First-principles data

Q: What does DFT-r2SCAN give for hexagonal MgCu2Al (space group P63/mmc)?
A: The ρλ product along the least favorable axis is 15.0 ×10⁻¹⁶ Ω m².

Q: What does r2SCAN+rVV10 give for Sr3InP3 (space group Cmce)?
A: The formation energy per atom is -1.12 eV per atom.

Task: estimate the DFT-r2SCAN result for IrCu7Zn4 (space group P-1).
Answer: mean net atomic charge of Ir from Bader analysis -0.86 e, mean net atomic charge of Cu from Bader analysis -0.02 e and mean net atomic charge of Zn from Bader analysis 0.26 e

Task: estimate the DFT-HSE06 result for triclinic C11H11BrS3Si (space group P-1).
Answer: theoretical min. direct gap 3.97 eV and theoretical band gap with SOC 3.91 eV

Task: estimate the r2SCAN+U shifted to the HSE06 gap result for tetragonal LiTlCoF6 (space group P42nm).
Answer: ordinary index no at 589 nm (E ⊥ c) 1.62 and index of refraction along c at a wavelength of 589 nm 1.68

Q: What does DFT-r2SCAN give for tetragonal Zr4NbZn3 (space group P4/mmm)?
A: The average Bader volume of Zr is 17.1 Å³, the average Bader volume of Nb is 22.6 Å³ and the average Bader volume of Zn is 20.2 Å³.

Task: estimate the DFT-r2SCAN result for orthorhombic BaNb2Xe5F22 (space group Fmmm).
Answer: VB1–VB2 splitting 0.12 eV

Q: What does DFT-r2SCAN give for ZrAuZn2 (space group Cmcm)?
A: The formation energy per atom is -0.43 eV per atom.

Q: What does DFT-r2SCAN give for MgZr3C (space group Pm-3m)?
A: The elastic constant C11 is 263 GPa, the elastic constant C12 is 55.2 GPa and the elastic constant C44 is 80.3 GPa.

Task: estimate the r2SCAN+U result for rhombohedral Li4Mn3FeO8 (space group R-3m).
Answer: formation energy relative to the convex hull 69 meV/atom and ρ 4.29 g/cm3

Q: What does DFT-r2SCAN give for monoclinic FeIr2 (space group Cm)?
A: The mean net atomic charge of Fe from Bader analysis is 0.68 e and the mean net atomic charge of Ir from Bader analysis is -0.34 e.

Task: estimate the DFT-r2SCAN result for rhombohedral Ba7Ru4O15Cl2 (space group R-3m).
Answer: minimum Ru–O interatomic distance 1.87 angstrom, minimum Ba–O interatomic distance 2.54 angstrom and minimum Ba–Cl interatomic distance 3.16 angstrom

Task: estimate the DFT-r2SCAN result for monoclinic SrLaCuGaO5 (space group Cm).
Answer: electron mass 8° off the c-axis 0.89 m_0 and electron eff. mass (8° off the (100) normal) 0.93 m_0

Q: What does r2SCAN+SOC give for tetragonal TlInCl4 (space group I41/amd)?
A: The spin-orbit-induced spin splitting in the valence band is 0.00 meV, the k-linear spin-splitting coefficient of the valence band is 0.00 eV Å, the CB spin splitting is 0.00 meV and the SOC-induced spin-splitting parameter α (conduction band) is 0.00 eV Å.

Q: What does DFT-r2SCAN give for cubic Ra2CaOsO6 (space group Fm-3m)?
A: The Os 5d PDOS per atom integrated over occupied states is 5.0, the occupied Os 5d band centre relative to EF is -5.29 eV, the O 2p PDOS per atom integrated over occupied states is 5.1 and the occupied O 2p band centre relative to EF is -3.42 eV.

Q: What does r2SCAN shifted to the HSE06 gap give for orthorhombic tellurium dioxide (space group Ima2)?
A: The zero-frequency electronic refractive index is 2.10, the high-frequency relative permittivity is 4.40, the real part of the complex refractive index at 589 nm is 2.18, the optical anisotropy Δn in the long-wavelength limit is 0.236, the birefringence Δn at 589 nm is 0.287 and the Abbe value is 18.
Measurements on TeO2 (P41212) find a refractive index of 2.26 (at 633 nm). Measurements on TeO2 (alpha, tetragonal paratellurite, P41212) find an electronic permittivity of 5.38 (single crystal, along c, 300 K, FT-IR reflectance). Measurements on TeO2 (tellurite, Pbca) find a size of the birefringence of 0.35 (single crystal, at 671 nm).

Task: estimate the DFT-r2SCAN result for Sr2MgCu4Ge3 (space group P-4m2).
Answer: reflectivity at 450 nm 40 %, reflectivity at 550 nm 49 %, reflectivity at 633 nm 59 % and reflectivity at 650 nm 60 %

Task: estimate the DFT-r2SCAN result for SrGeV2O8 (space group C2/m).
Answer: theoretical energy band gap 3.43 eV

Task: estimate the DFT-r2SCAN result for monoclinic La8Ir4Pt (space group C2/m).
Answer: E_coh with spin-orbit coupling 5.49 eV per atom

Task: estimate the DFT-r2SCAN result for tetragonal Zr3MnIr2 (space group P4/mmm).
Answer: bulk modulus B0 145 GPa

Q: What does DFT-r2SCAN give for monoclinic Ca3Mg2Rh (space group C2/c)?
A: The average Bader volume of Ca is 17.9 Å³, the average Bader volume of Mg is 27.9 Å³ and the average Bader volume of Rh is 53.9 Å³.

Q: What does DFT-r2SCAN give for La3AgAl3 (space group C2/m)?
A: The elastic constant C46 is 0.8 GPa.

Q: What does DFT-r2SCAN give for hexagonal ScAuGe (space group P-6m2)?
A: The N_3d(EF) of Sc in states/(eV·Sc atom) is 0.27, the N_5d(EF) of Au in states/(eV·Au atom) is 0.032, the N_4s(EF) of Ge in states/(eV·Ge atom) is 0.006 and the N_4p(EF) of Ge in states/(eV·Ge atom) is 0.066.

Task: estimate the DFT-r2SCAN result for tetragonal SrPd2Ga2 (space group P4/nmm).
Answer: ωp 4.94 eV, rms Fermi velocity ⟨v_F²⟩^(1/2) 6.25 ×10⁵ m/s, interconnect figure of merit ρλ 13.3 ×10⁻¹⁶ Ω m², lowest plasma frequency ωp 3.45 eV, ħω_p (max) 5.54 eV and figure of merit ρλ along the optimal transport axis 10.4 ×10⁻¹⁶ Ω m²